We ran LDA on Y2STeH2 (P-3m1) and found that its computed bandgap is 1.48 eV.

When Hf4C2AsSe (#187) (-2.25% biaxial strain in the (0001) plane, other dimensions held) is calculated with r2SCAN, the average nearest-neighbour interatomic distance is 2.384 angstrom, the d_min(Se–first shell) is 2.719 angstrom and the largest Se–ligand distance in the first coordination shell is 2.719 angstrom.

When LiYbTe2 (#74) is calculated with PBEsol, the volume is 26.6 Å³/atom.

When niobium diselenide (#194) (-3% uniaxial strain along [1-100]) is calculated with vdW-DF-cx, the electronic density of states near the Fermi level (within about 0.4 eV) is 0.611 states/eV per atom.

We ran r2SCAN+D3(BJ) on C7Br5N (#7) and found that its ΔHf is 0.23 eV atom⁻¹.

We ran r2SCAN on YbBi2O4I (#123) and found that its B0 is 48 GPa.

We ran r2SCAN on CuPtF6 (P-1) and found that its volume is 12.1 Å³/atom. Experiment gives CuPtF6 (P-1) a volume of 12.28 Å³/atom (diffraction).

We ran HSE06 on Ta3Fe2Au (#123) (on the lattice of Zr3Fe2Au) (remark: doubtful: the cell isn't fully relaxed) and found that its computed bandgap is 0.00 eV.

We ran AM05 on Sr2Ti2SnO8 (#12) (on the lattice of Ca2Ti2SnO8) and found that its computed minimum vertical band gap is 3.086 eV.

When GaB2N2P (Fmm2) is calculated with TASK, the electron band mass is 0.37 m_e.

When Li5NCl2 (Immm) is calculated with LAK, the volume is 15.4 Å³/atom.

When C7H5Br2NO2 (#2) (at 3 GPa) is calculated with B3LYP, the computed minimum vertical band gap is 4.126 eV.